Computed values

- cubic Rh3Ir [Pm-3m, #221], +1.5% uniaxial strain parallel to [001]: GAM mean atomic volume 14 Å³ per atom
- trigonal YSc3In2N6 [P3m1, #156]: PET-OMat-S (machine-learned potential) mean atomic volume 13 Å³ per atom
- orthorhombic hafnium germanate [P21212, #18]: r²SCAN mean atomic volume 11 Å³ per atom; vs experiment: HfGeO4 (I41/a): volume = 10.34 Å³/atom (diffraction)
- trigonal ScHfN [P3m1, #156]: r2SCAN-L mean atomic volume 16 Å³ per atom
- trigonal CaSnF6 [P312, #149]: GGA-PBEsol mean atomic volume 15 Å³ per atom
- monoclinic Na2Li2PtO4 [C2/m, #12]: mBEEF (remark: doubtful: the cell isn't fully relaxed) mean atomic volume 11 Å³ per atom
- rhombohedral Ru2Pt3 [R-3m, #166]: BEEF-vdW mean atomic volume 15 Å³ per atom
- cubic TiRh2In [Fm-3m, #225]: GGA-PBEsol mean atomic volume 15 Å³ per atom
- Sc3Ru2Ni [P4/mmm]: vdW-DF3-opt1 mean atomic volume 16 Å³ per atom
- CaMg2S3 [Immm]: MS-B86bl mean atomic volume 20 Å³ per atom
- orthorhombic stannous telluride [Pnma, #62], external pressure of 3 GPa: rev-vdW-DF2 mean atomic volume 29 Å³ per atom; vs experiment: SnTe (Fm-3m) at ambient pressure: volume = 31.45 Å³/atom (diffraction)
- orthorhombic Ca2BiSb2 [Immm, #71], (100) biaxial strain, ε = -2.4%: HSE mean atomic volume 30 Å³ per atom
- trigonal SrZn2N2 [P-3m1, #164]: GGA-PBEsol mean atomic volume 13 Å³ per atom
- orthorhombic ordered Ga0.5Al0.5N [Pmc21, #26], (001) biaxial strain, ε = -2%: MACE-MPA-0 (machine-learned potential) mean atomic volume 11 Å³ per atom
- rhombohedral LaHBrI [R3m, #160], external pressure of 1.5 GPa: rVV10 mean atomic volume 27 Å³ per atom
- tetradymite-type Bi2Se2Te: HSE06+D3(BJ) mean atomic volume 29 Å³ per atom; vs experiment: volume = 29.43 Å³/atom (diffraction)
- monoclinic K2ThCu2S4 [C2/m, #12], (100) biaxial strain, ε = +1%: r²SCAN mean atomic volume 24 Å³ per atom
- tetragonal ordered Hg0.5Zn0.5S [I-42d, #122], external pressure of 4.5 GPa: r²SCAN mean atomic volume 21 Å³ per atom
- trigonal Cs2LaAgI6 [P-3m1, #164]: vdW-DF3-opt1 mean atomic volume 42 Å³ per atom
- MgIrRhAl [F-43m]: GGA-PBEsol mean atomic volume 14 Å³ per atom
- cubic Cu3Ti [Fm-3m, #225]: GGA-PBEsol mean atomic volume 12 Å³ per atom
- cubic ScPdAgZn [F-43m, #216]: GGA-PBEsol mean atomic volume 16 Å³ per atom
- Cd2Zn2S3Te [R3m], -2% biaxial strain in the (0001) plane: r²SCAN mean atomic volume 24 Å³ per atom
- monoclinic CuC4N2H4Cl2 [C2/m, #12], external pressure of 1.5 GPa: rVV10 mean atomic volume 11 Å³ per atom; vs experiment: CuC4N2H4Cl2 (C2/m) at ambient pressure: volume = 11.75 Å³/atom (295 K, diffraction)
- orthorhombic VRu2 [Immm, #71], (100) biaxial strain, ε = -0.8%: GGA-PBEsol mean atomic volume 13 Å³ per atom
- orthorhombic Ni5Sn [Cmmm, #65]: HISS (remark: doubtful: the cell isn't fully relaxed) mean atomic volume 13 Å³ per atom
- tetragonal Sc2S [P4/nmm, #129], (100) biaxial strain, ε = -0.75%: GGA-PBEsol mean atomic volume 20 Å³ per atom
- monoclinic In4Al2NP5 [Pm, #6]: r²SCAN mean atomic volume 22 Å³ per atom
- hexagonal tungsten dinitride [P6422, #181]: MACE-MPA-0 (machine-learned potential) mean atomic volume 21 Å³ per atom; vs experiment: WN2 (R-3m): volume = 13.18 Å³/atom (diffraction)
- tetragonal NaMgBN2 [I-4m2, #119], -2.25% uniaxial strain parallel to [001]: r²SCAN mean atomic volume 15 Å³ per atom
- monoclinic ordered AgInS0.5Se1.5 [C2, #5]: GGA-PBEsol mean atomic volume 26 Å³ per atom
- trigonal CsCdBiBr6 [P312, #149]: r2SCAN+D3(BJ) mean atomic volume 41 Å³ per atom